Computed values

Crystal; Symmetry; System; Theory; Remark; Result; experiment
trigonal TiSnS3Se; No. 156; -1.5% (0001) biaxial strain; LDA; -; mean atomic volume 19.9 A^3/atom; -
GaAl5PAs5; Cm; on the lattice of InAl5PAs5; PBEsol; doubtful; conduction-band effective mass 0.33 m0; -
Eu2SiS4; P21/m; -; PBE+U; -; mean atomic volume 24.6 A^3/atom; volume 23.94 Å³/atom (diffraction)
YScN2; P-4m2; -; MACE-MPA-0+D3(BJ) (machine-learned potential); -; bulk elastic modulus 125 GPa; -